Calculated properties

scheelite-type ScVO4 in I41/a, +1.5% biaxial strain in the (001) plane, other dimensions held by r2SCAN (remark: without LO-TO splitting) → maximum zone-center phonon frequency (no LO-TO splitting) 818 cm^-1; vs observed: unstrained ScVO4 (I41/a): highest zone-centre phonon = 826.1 cm⁻¹ (powder, Raman)
RbTl2NbSe4 in #121, at 1 GPa by MACE-MPA-0 (machine-learned potential) (remark: without LO-TO splitting) → maximum zone-center phonon frequency (no LO-TO splitting) 293 cm^-1
ordered Ga0.2Al0.8Sb in #8 by PET-OMat-S+D3(BJ) (machine-learned potential) (remark: without LO-TO splitting) → maximum zone-center phonon frequency (no LO-TO splitting) 327 cm^-1
AlHf4N4 in #87 by MACE-MPA-0 (machine-learned potential) (remark: without LO-TO splitting) → maximum zone-center phonon frequency (no LO-TO splitting) 446 cm^-1
Cd2Zn2S3Te in #160 by PBEsol (remark: without LO-TO splitting) → maximum zone-center phonon frequency (no LO-TO splitting) 325 cm^-1
Sc2AgIn in #225 by AM05 (remark: without LO-TO splitting) → maximum zone-center phonon frequency (no LO-TO splitting) 201 cm^-1
Cs2AuH5 in I4mm by PBEsol (remark: without LO-TO splitting) → maximum zone-center phonon frequency (no LO-TO splitting) 2038 cm^-1
Ba3Lu4O9 in #146, +0.75% uniaxial strain along [1-100] by r2SCAN (remark: without LO-TO splitting) → maximum zone-center phonon frequency (no LO-TO splitting) 682 cm^-1
Ba4Mg2Sb3As in Cm by PBEsol (remark: without LO-TO splitting) → maximum zone-center phonon frequency (no LO-TO splitting) 240 cm^-1
MoCo in #123, +1% biaxial strain in the (001) plane by LDA (remark: without LO-TO splitting) → maximum zone-center phonon frequency (no LO-TO splitting) 237 cm^-1
ScV2Al4 in #139 by HSE06 (remark: without LO-TO splitting) → maximum zone-center phonon frequency (no LO-TO splitting) 400 cm^-1
ZrNiSi in #139 by MACE-MPA-0 (machine-learned potential) (remark: without LO-TO splitting) → maximum zone-center phonon frequency (no LO-TO splitting) 315 cm^-1
Fe7Pt in #229 by SevenNet-0 (machine-learned potential) (remark: without LO-TO splitting) → maximum zone-center phonon frequency (no LO-TO splitting) 253 cm^-1
Ag3AuS2 in #155 by PBEsol (remark: without LO-TO splitting) → maximum zone-center phonon frequency (no LO-TO splitting) 346 cm^-1
Sc2SbP in P63/mmc by HSE06 (remark: without LO-TO splitting) → maximum zone-center phonon frequency (no LO-TO splitting) 306 cm^-1
ordered Mg0.75Zn0.25O in #129, -0.75% biaxial strain in the (001) plane by PBEsol (remark: without LO-TO splitting) → maximum zone-center phonon frequency (no LO-TO splitting) 651 cm^-1
YAlO2S in #99, on the lattice of BiAlO2S by HSE06 (remark: without LO-TO splitting) → maximum zone-center phonon frequency (no LO-TO splitting) 581 cm^-1
Mg2Cd3HgS6 in #156 by PBEsol (remark: without LO-TO splitting) → maximum zone-center phonon frequency (no LO-TO splitting) 378 cm^-1
Fr2PIBr4 in #107 by PBEsol (remark: without LO-TO splitting) → maximum zone-center phonon frequency (no LO-TO splitting) 326 cm^-1
InGa3N3Sb in P3m1 by HSE06 (remark: without LO-TO splitting) → maximum zone-center phonon frequency (no LO-TO splitting) 703 cm^-1
BaCuAlSi2 in I-4m2, +0.8% uniaxial strain along [001] by HSE06 (remark: without LO-TO splitting) → maximum zone-center phonon frequency (no LO-TO splitting) 360 cm^-1
Ti5WGa2 in #139 by PBEsol (remark: without LO-TO splitting) → maximum zone-center phonon frequency (no LO-TO splitting) 267 cm^-1
Pt4AgTiCu4 in #47, -4.5% biaxial strain in the (100) plane, other dimensions held by r2SCAN (remark: without LO-TO splitting) → maximum zone-center phonon frequency (no LO-TO splitting) 304 cm^-1
AuInTe2 in #160 by MACE-MPA-0 (machine-learned potential) (remark: without LO-TO splitting) → maximum zone-center phonon frequency (no LO-TO splitting) 168 cm^-1